First-principles data

formula & space group & case & functional & result & experimental value \\
\hline
Ta$_2$S & P4/nmm & - & vdW-DF3-opt2 & ρ 13.00 g/cm³; decomposition energy (negative if stable) 38 meV atom⁻¹; electronic density of states at the Fermi level N(E$_F$) 0.64 per eV per atom & - \\
KGaSb4 & Pnma & (103) surface & r²SCAN+rVV10 & surface energy γ 0.6 J/m^2 & - \\
TiTc2Si & Fm-3m & (211) surface & r2SCAN & surface energy γ 2.5 J/m^2 & - \\
SnS & P4$_1$2$_1$2 & - & HSE06 & computed lowest direct bandgap 1.39 eV & SnS (Pnma): smallest direct gap 1.23 eV (20 K, photoreflectance) \\